Calculated properties

Ca$_3$N$_2$ (No. 167), point defect Co$_{Ca}$ by r²SCAN with HSE06 band edges → transition level ε(0/-1) measured down from the CBM 0.16 eV
defect chalcopyrite ZnGa$_2$Se$_4$, point defect Mn$_{Zn}$, in the growth limit that most favours this defect by r²SCAN with HSE06 band edges (remark: further charges may be stable) → E$_{form}$ (E$_F$ at midgap) 0.01 eV
La3Ir2O (C2/c), 193Ir Mössbauer spectrum by r²SCAN → Ir quadrupole splitting -5.17 mm/s, iridium electric field gradient (V$_{zz}$) -33.2 ×10²¹ V/m², electric field gradient asymmetry η at the iridium nucleus 0.26
NZP-type CdZr$_4$(PO$_4$)$_6$, for T = 300 K by r²SCAN → frequency at which the normalised accumulated lattice thermal conductivity reaches 50% 58 cm-1
BaAu$_2$Al (No. 194), Au-197 Mossbauer data by r²SCAN → Au quadrupole splitting 2.84 mm/s, gold electric field gradient (V$_{zz}$) 26.7 ×10²¹ V/m², electric field gradient asymmetry η at the gold nucleus 0.00
Sc$_2$O$_2$Se (No. 194) by r²SCAN+SOC → intrinsic conductivity per unit relaxation time (σ/τ) at T = 600 K 1.2e-05 ×10¹⁸ per Ω m s
CsZn2(BO3)Cl2 (R32), at 300 K by r²SCAN → lattice contribution to the thermal conductivity 0.94 W/m-K, isotopically pure lattice thermal conductivity 0.95 W/m-K, lattice thermal conductivity of a polycrystal with 100 nm grains 0.86 W/m-K, lattice thermal diffusivity α$_L$ 0.67 mm²/s, C$_v$-weighted anharmonic phonon linewidth as % of frequency 4.7
CuHgI$_3$ (No. 12) by r²SCAN+rVV10 → unsigned quadrupole coupling constant (QCC) of Hg 153 MHz, highest Hg NQR frequency 88.2 MHz
CaAu$_2$Cl$_8$ (No. 15), Au-197 Mossbauer data by r²SCAN+rVV10 → Au quadrupole splitting 0.30 mm/s, gold electric field gradient (V$_{zz}$) 2.61 ×10²¹ V/m², electric field gradient asymmetry η at the gold nucleus 0.70
amorphous Se-Sb-As (30 at.% Sb and 6 at.% As, balance Se) by r²SCAN → DC dielectric constant 19.956
amorphous Ge47Si13Sb9Te31 by r²SCAN with HSE06's shift (remark: a learned potential made the glass; this method failed a lab check: Tauc gap, between like materials) → calculated E$_g$ (Tauc) 0.501 eV
Ga2O3 (Pbcn), C on O's site, site 8d at 0.15 0.39 0.4, in the growth that favours it most by r²SCAN with HSE06 band edges (remark: further charges may be stable) → ΔE$_f$(q = +2) with the Fermi energy at the VBM -0.63 eV
Co$_2$Rh$_2$IrPt$_2$ (No. 12) by r²SCAN → electric field gradient asymmetry η at the rhodium nucleus 0.84
film of hexagonal Ti$_2$AlN(0001) on rhombohedral Ca$_2$Pt$_3$O$_8$(0001) by r²SCAN+rVV10 → interface dipole 1.97 eV
BaW$_2$TeO$_9$ (No. 4), point defect W$_{Te}$ by r²SCAN with HSE06 band edges → transition level ε(-1/-2) measured from the VBM 4.06 eV, transition level ε(-1/-2) measured down from the CBM 0.55 eV
V$_3$Co$_4$Zn (No. 123) by r²SCAN+SOC → magnetic anisotropy constant K -0.052 MJ/m³, magnetic anisotropy energy (MAE) -0.0077 meV per magnetic atom
Ba$_4$AgI$_5$ (No. 71) by r²SCAN+rVV10 → formation energy per atom -1.54 eV/atom
hexagonal perovskite BaNiO3, antisite Ba on the Ni sublattice (Ba_Ni), under the most favorable growth conditions for the defect by r²SCAN with HSE06 band edges (remark: further charges may be stable) → ΔE$_f$(q = +2) with the Fermi energy at the VBM 3.07 eV, ΔE$_f$(q = +1) with the Fermi energy at the VBM 4.62 eV, ΔE$_f$(q = 0) with the Fermi energy at the VBM 6.42 eV, ΔE$_f$(q = -1) with the Fermi energy at the VBM 8.28 eV
A-site-ordered perovskite LaMn$_3$Cr$_4$O$_{12}$, for T = 300 K by r²SCAN+U → median mean free path Λ of thermal energy carriers 120 nm, median speed of heat-carrying phonons 4.1 km s⁻¹, median lifetime of heat-carrying phonons 30 ps
wurtzite-stannite Cu$_2$CdGeS$_4$, r²SCAN-relaxed geometry by G₀W₀@HSE06 → calculated smallest valence-to-conduction band separation at the same k-point 2.00 eV; vs lab value: band gap 2.05 eV (orthorhombic wurtzite-like, quoted from earlier experiment)
La$_3$CuAu$_2$In$_3$ (No. 189), Au-197 Mossbauer data by r²SCAN → Au quadrupole splitting 2.81 mm/s, gold electric field gradient (V$_{zz}$) 26.5 ×10²¹ V/m², electric field gradient asymmetry η at the gold nucleus 0.00
Ba$_4$Os$_6$O$_{18}$Cl (No. 197) by r²SCAN → osmium electric field gradient (V$_{zz}$) 11.0 ×10²¹ V/m², electric field gradient asymmetry η at the osmium nucleus 0.10
MnInF$_5$ (No. 15) by r²SCAN+SOC → magnetic anisotropy constant K 0.0056 MJ/m³, magnetic anisotropy energy (MAE) 0.0036 meV per magnetic atom
kieserite-type MgSeO$_4$·H$_2$O, for T = 300 K by r²SCAN → median mean free path Λ of thermal energy carriers 19 nm, median lifetime of heat-carrying phonons 7.2 ps